{"compound": "Be2RhTi", "space_group": "Fm-3m, No. 225", "method": "r2SCAN", "E_form [eV/atom]": -0.5}
{"compound": "TiGeTe6", "space_group": "C2/m, No. 12", "method": "r2SCAN+rVV10", "effective mass of electrons [m_e]": 0.29}
{"compound": "calcium carbonate", "space_group": "R32, No. 155", "method": "r2SCAN, of the electrons alone, at long wavelengths", "refraction index": 1.614, "birefringence Δn": 0.161, "experiment": "CaCO3 (calcite): refractive index 1.658 (at 589 nm, one index of a birefringent crystal); CaCO3 (calcite, R-3c): size of the birefringence 0.172 (at 589 nm)"}
{"compound": "WO3", "space_group": "P4/nmm", "method": "r2SCAN", "volume [Å3/atom]": 14, "experiment": "volume 13.83 Å³/atom (diffraction)"}
{"compound": "calcium subnitride", "space_group": "R-3m, No. 166", "method": "r2SCAN+rVV10", "median-to-maximum ratio of the plasma frequencies along the three principal axes": 1}
{"compound": "Au4Sn5", "space_group": "R3m", "method": "r2SCAN+rVV10, for the best-conducting or the mean polarisation", "lowest plasmon energy (best-conducting or mean polarization) [eV]": 12.06}
{"compound": "LiLu2In", "space_group": "Fm-3m", "method": "r2SCAN", "computed band gap [eV]": 0.0}
{"compound": "LuCCl", "space_group": "C2/m, No. 12", "method": "r2SCAN+rVV10", "density [g/cc]": 6.70, "ΔE vs. competing phases [meV per atom]": 91, "atomization energy per atom [eV/atom]": 6.01, "electronic DOS g(EF) [per eV per atom]": 0.21}
{"compound": "CdPd3Ca2", "space_group": "R-3m, No. 166", "method": "phonons alone in PBEsol, at 300 K", "electron mean free path at 300 K [nm]": 18.8}
{"compound": "CuCa", "space_group": "P63/mmc, No. 194", "method": "phonons alone in PBEsol, at 300 K", "electron mean free path at 300 K [nm]": 16.7}
{"compound": "Y2GeN2", "space_group": "P4/nmm, No. 129", "method": "r2SCAN+rVV10", "density [g/cc]": 6.20, "ΔE vs. competing phases [meV per atom]": 223, "atomization energy per atom [eV/atom]": 5.87, "electronic DOS g(EF) [per eV per atom]": 0.21}
{"compound": "ZrRa2Se4", "space_group": "I4/mmm, No. 139", "method": "r2SCAN+rVV10", "lowest optical phonon frequency [cm^-1]": 45, "highest Γ-point phonon frequency including LO–TO splitting [cm^-1]": 294}
{"compound": "Os4YCa", "space_group": "F-43m, No. 216", "method": "r2SCAN", "volume [Å3/atom]": 18}
{"compound": "BaHCl", "space_group": "P4/nmm", "method": "DD-r2SCANH with spin-orbit coupling", "smallest vertical gap relative to the band gap Eg, both from DD-r2SCANH [eV]": 0.00}
{"compound": "B2Cl3I3", "space_group": "P-6, No. 174", "method": "r2SCAN+rVV10", "net spin moment [μ_B/atom]": 0.0}
{"compound": "GaNaTeS", "space_group": "Cc, No. 9", "method": "r2SCAN", "high-frequency dielectric constant": 5.57}
{"compound": "AgBiO2", "space_group": "P21/m", "method": "r2SCAN", "high-frequency dielectric constant": 5.72, "lowest optical phonon frequency [cm^-1]": 56, "highest Γ-point phonon frequency including LO–TO splitting [cm^-1]": 625}
{"compound": "TlAuBr4", "space_group": "I4/mcm", "method": "r2SCAN", "r2SCAN high-frequency relative permittivity": 5.78}
{"compound": "NbDyPb2O6", "space_group": "R3, No. 146", "method": "HSE06", "remark": "4f levels left out", "computed band gap [eV]": 4.0}
{"compound": "RhI2Br", "space_group": "C2/m", "method": "r2SCAN+D4", "density [g/cc]": 5.82, "ΔE vs. competing phases [meV per atom]": 3}
{"compound": "LiRhS2", "space_group": "R-3m", "system": "temperature: 300, bands: hse06, carriers: holes, doping: 19", "method": "strained cells' stresses (r2SCAN)", "P-wave modulus M as provided to AMSET [GPa]": 120}
{"compound": "W2PbRaO8", "space_group": "C2, No. 5", "method": "r2SCAN", "computed direct band gap [eV]": 4.41}
{"compound": "AlPdLi3", "space_group": "R3m, No. 160", "method": "r2SCAN", "net spin moment [μ_B/atom]": 0.0}
{"compound": "ScAgRb2Cl6", "space_group": "Fm-3m, No. 225", "method": "an independent-particle absorption spectrum (r2SCAN+rVV10, shifted to HSE06's gap)", "birefringence at a wavelength of 589 nm": 0.000, "n at 589 nm": 1.80, "computed absorption onset offset E_onset − Eg [eV]": 0.00}